DFT results

Ag₆InSn in P4/mmm, Al substituting for Sn (Al_Sn), sublattice concentration 1/4 | DFT-PBE (remark: doubtful) | DOS within ~0.4 eV of E_F: 0.296 states/eV per atom
aluminum fluoride, 2D slab | PW91 | ionisation energy: 10.77 eV
ScCu2InO4 in C2/m, (010) surface, 6.5 Å film | DFT-PBEsol | avg. NN distance r_NN: 1.876 angstrom | slab thickness between the outermost nuclei: 4.905 angstrom | smallest interatomic separation: 1.812 angstrom
ordered Ga₀.₅Al₁.₅O₃ in R3 | HSE06@PBE | calculated largest eigenvalue gap in the neighborhood of the Fermi level: 6.312 eV | calculated E_LUMO − E_HOMO: 6.312 eV [experiment: Ga0.5Al1.5O3 (alloy, R-3c): band gap = 7.88 eV (film, XPS energy-loss onset)]
Y2O3, (0001) film, about 10 Å thick, with Ga for the outermost Y | DFT-r2SCAN | calculated lowest direct bandgap: 4.549 eV
tungsten mononitride (101̄0) surface in P6₃mc, 9.9 Å thick | DFT (LDA) | avg. NN distance r_NN: 1.969 angstrom | slab thickness between the outermost nuclei: 8.602 angstrom | smallest interatomic separation: 1.935 angstrom
ordered Ge₁.₅Si₁.₅N₄ in R3̄m | DFT-PBEsol | unit-cell parameter a: 5.632 angstrom | lattice parameter c: 13.88 angstrom
WCu in P4/nmm, (100) surface, 7.9 Å film | DFT-PBEsol | DOS within ~0.2 eV of E_F: 0.869 states/eV per atom
dibarium nitride (112̄0) surface in R3̄m, 10.1 Å thick | DFT-PBEsol | surface energy per unit area: 0.59 J m-2
cadmium stannate (010) surface in Pbam, 5.0 Å thick | DFT-PBEsol | ionisation energy: 5.73 eV
HfCoNiSi2 in I-4m2, (100) surface, 3.7 Å film | PBE+rVV10L | DOS within ~0.2 eV of E_F: 0.631 states/eV per atom
ThCu₂ (112̄0) surface in P6/mmm, 10.8 Å thick | r2SCAN+SOC | DOS within ~0.2 eV of E_F: 0.815 states/eV per atom
TaVNb₂Se₁₀ in Pm | DFT-PBE | calculated band-gap energy: 0.00 eV
WSSe in R3m, sheet, 1 layer | RPBE (remark: doubtful) | ionisation energy: 4.91 eV
Ca3MgO4 in Pm-3m | TPSS | calculated band-gap energy: 3.43 eV
zinc-blende hafnium carbide (110) surface, 3.5 Å thick | DFT-PBEsol | surface energy per unit area: 2.10 J m-2 [experiment: HfC (phase not stated): mean surface energy = 2.13 J/m² (1723 K, multiphase equilibrium)]
ordered MgSn₀.₅Si₀.₅N₂ (100) surface in I4̄, 7.1 Å thick | SevenNet-0 (machine-learned potential) | surface energy per unit area: 2.50 J m-2
GaAl₂As₃ (010) surface in Imm2, 12.1 Å thick | DFT-r2SCAN (remark: doubtful: it includes the strain energy of another functional's geometry) | surface energy per unit area: 0.88 J m-2
ordered K₄Sb₀.₅P₂.₅ in Amm2 | DFT-PBE | formation energy from the elements: -0.38 eV per atom
WMo₂ in Cmcm | DFT-PBEsol | unit-cell parameter a: 3.140 angstrom | b: 13.31 angstrom | lattice parameter c: 4.436 angstrom | calculated density: 13.46 g/cm³ | avg. NN distance r_NN: 2.716 angstrom | smallest interatomic separation: 2.716 angstrom
Hg2SiO4 in Fddd, neutral Hg vacancy, 28-atom cell | DFT-r2SCAN | M_tot per cell: 2 μB | maximum site-projected spin moment: 0.363 μB
rock-salt zirconium nitride in Fm3̄m, C substituting for N (C_N), sublattice concentration 1/16 | DFT-r2SCAN | unit-cell parameter a: 4.594 angstrom | average distance from the dopant site to its 6 nearest neighbors: 2.280 angstrom | volume change per atom: 0.515 %
Li₃Al₂ in R3̄m, Sn substituting for Al (Sn_Al), +1% (0001) biaxial strain ({111} of the parent cubic lattice), 1 out of 14 replaced | DFT-PBEsol | DOS within ~0.4 eV of E_F: 0.181 states/eV per atom
Bi2O2Se in I4/mmm, (101) surface, 11.1 Å film | DFT-PBEsol | ionisation energy: 4.63 eV [experiment: Bi2O2Se (I4/mmm): ionisation energy = 5.1 eV (n-type, valence band level)]
In2BP2As in I-4m2, (100) surface, 7.6 Å film | DFT-PBEsol | avg. NN distance r_NN: 2.276 angstrom | slab thickness between the outermost nuclei: 6.295 angstrom | smallest interatomic separation: 1.931 angstrom
cubic strontium disilicide (001) surface, 9.7 Å thick | revTPSS | vacuum work function: 3.50 eV
chalcopyrite copper gallium diselenide | DFT-HSE06 | calculated lowest direct bandgap: 1.308 eV [experiment: band gap = 1.7 eV (chalcopyrite, 298 K)]
Zr₃Si₂, slab model of the (100) surface, t ≈ 11 Å, outermost Si atoms replaced with C | DFT-PBE | DOS within ~0.2 eV of E_F: 0.745 states/eV per atom
α-gallium oxide (0001) surface, 4.5 Å thick | PBE+D3 | electron affinity χ: 3.80 eV [experiment: Ga2O3 (β): electron affinity = 4 eV (bulk)]
YSc₂InN₄ in I4/mmm, Ga substituting for Sc (Ga_Sc), sublattice concentration 1/8 | DFT-PBE | unit-cell parameter a: 4.712 angstrom | lattice parameter c: 9.224 angstrom | average distance from the dopant site to its 6 nearest neighbors: 2.340 angstrom | volume change per atom: -0.001 %
BiSbTe₂Se in R3m | DFT (LDA) | formation energy from the elements: -0.20 eV per atom
TiMoN₂ in P6̄m2, neutral Ti vacancy defect (Vac_Ti), 36-atom cell, μ_i = μ_i(pure element) | r2SCAN+rVV10 (remark: doubtful: it includes the strain energy of another functional's geometry) | defect formation energy: 2.84 eV